Simulation summary

* BaMg$_2$P$_2$O$_8$ in P$\bar{3}$, #147: mBEEF ΔE$_f$ -3.08 eV per atom
* KSbTe$_2$ in R$\bar{3}$m, #166: rSCAN calculated bandgap 0.95 eV
* double perovskite Ba$_2$InTaO$_6$: PET-MAD-S 1.6 (machine-learned potential) average volume per atom 14.3 Å³/atom
* Ba2Cd2In in Immm: HSE06 ΔE$_f$ -0.38 eV per atom
* ZnCd$_3$SSe$_2$Te in Cm, #8, +3% uniaxial strain along [010], other dimensions held: r²SCAN strain energy per atom 5.945 meV atom⁻¹, uniaxial stress σ (positive in tension) 2.237 GPa
* PdIn in P6/mmm, #191: SCAN electronic DOS in a window of about ±0.2 eV centered on the Fermi energy 0.382 states/eV per atom
* Sn$_3$GeO$_4$ in P1, #1: r2SCAN+rVV10 calculated bandgap 1.89 eV
* Zn2SnSiAs4 in I-42m, at 0.5 GPa: HISS calculated lowest direct bandgap 1.189 eV
* Ca4Cu4As2BiSb in Imm2: HSE06 average volume per atom 22.3 Å³/atom
* InGa3P2Sb2 in Amm2: PBEsol Debye temperature from elastic constants 286.2 K
* Na2AuBr in Fm-3m: vdW-DF3-opt2 calculated bandgap 1.16 eV
* In$_4$PAsSb$_2$ in R3m, #160, at 1 GPa: HSE06 average volume per atom 30.4 Å³/atom
* MgGe$_2$S$_2$Se in I4/mmm, #139: PBEsol lowest optical-branch frequency at the BZ center (negative for an imaginary mode) -89.14 cm^-1, strong optical absorption onset E$_{onset}$ at 10 μm⁻¹ 0.931 eV, reflectance at 589 nm 53.58 %, optical constant n at 589 nm 4.859, extinction coefficient at 589 nm 2.746, optical constant n at 193 nm 1.474
* BaCaCdSb2 in Cmc21: LDA (remark: doubtful: it includes the strain energy of another functional's geometry) ΔE$_f$ -0.91 eV per atom
* δ-HfN: optB88-vdW average volume per atom 11.6 Å³/atom [experiment: volume = 11.53 Å³/atom (diffraction)]
* Ga$_3$BN$_2$P$_2$ in P$\bar{4}$m2, #115: r²SCAN bulk modulus B$_0$ 149 GPa
* Ba$_2$InAlO$_5$ in Imma, #74: HSE06 calculated bandgap 3.26 eV
* TiTaNi in Fmmm: r²SCAN electronic DOS in a window of about ±0.2 eV centered on the Fermi energy 0.989 states/eV per atom, direction-averaged ω$_p$ 3.476 eV, orientation-averaged ρλ product 11.81 10⁻¹⁶ Ω m²
* VAl in Pmma, #51: PET-MAD-S 1.6 (machine-learned potential) average volume per atom 14.1 Å³/atom
* cubic TiS$_2$: LDA ΔE$_f$ -1.46 eV per atom [experiment: TiS2 (hexagonal, P-3m1): formation enthalpy = -407.1 kJ/mol (298 K)]
* Li$_2$CdSnS$_4$ in I$\bar{4}$2m, #121: r²SCAN calculated bandgap 2.38 eV [experiment: Li2CdSnS4 (Pmn21): optical gap = 3.26 eV (diffuse-reflectance spectroscopy)]
* AgCd$_2$GaSe$_4$ in I$\bar{4}$2m, #121: MACE-MPA-0 (machine-learned potential) average volume per atom 28.0 Å³/atom
* In$_2$Ag$_2$SnSb in P4mm, #99: r²SCAN ΔE$_f$ 0.05 eV per atom
* CaY2SnO6 in R3, +1.5% biaxial strain in the (10-10) plane: r²SCAN (remark: without LO-TO splitting) maximum zone-center phonon frequency (no LO-TO splitting) 590 cm^-1